At the DD-r²SCANH level, Br6LiRb2Rh (No. 164) shows a theoretical smallest direct gap of 4.325 eV. According to HSE06 hybrid DFT, Ag2BaTe2 (No. 139) has a theoretical smallest direct gap of 1.470 eV. According to HSE06 hybrid DFT, MgPb2SSe2 (No. 164) has a theoretical smallest direct gap of 1.153 eV. According to evGW0@PBEsol, BiLi2Rb4Sb (No. 38) (+1.5% uniaxial strain along [001]) has a theoretical smallest direct gap of 1.379 eV. According to HSE06 hybrid DFT, Ag2ZnGeSe4 (I-42m) has a theoretical smallest direct gap of 0.821 eV. At the DFT (PBEsol) level, BaCl4Fr2 (No. 139) shows a theoretical smallest direct gap of 4.354 eV. At the HSE06 hybrid DFT level, Al4GaP5 (No. 82) (+1% biaxial strain in the (110) plane, other dimensions held) shows a theoretical smallest direct gap of 2.744 eV. According to evGW@r²SCAN, LiRhSnZr (No. 216) (-1.5% biaxial strain in the (001) plane) has a theoretical smallest direct gap of 2.128 eV. According to HSE06 hybrid DFT, CdSeTeZn (No. 24) (at 6 GPa) has a theoretical smallest direct gap of 1.825 eV. At the DFT-LDA level, Al6As3P2Sb (No. 25) shows a theoretical smallest direct gap of 0.713 eV. According to r2SCAN meta-GGA, S5Sc8Te7 (No. 5) has a theoretical smallest direct gap of 0.599 eV. According to HSE06 hybrid DFT, Bi2ClLaO4 (No. 123) has a theoretical smallest direct gap of 2.835 eV. Experiment gives Bi2ClLaO4 (P21/c) a band gap of 2.79 eV (powder, optical absorption edge).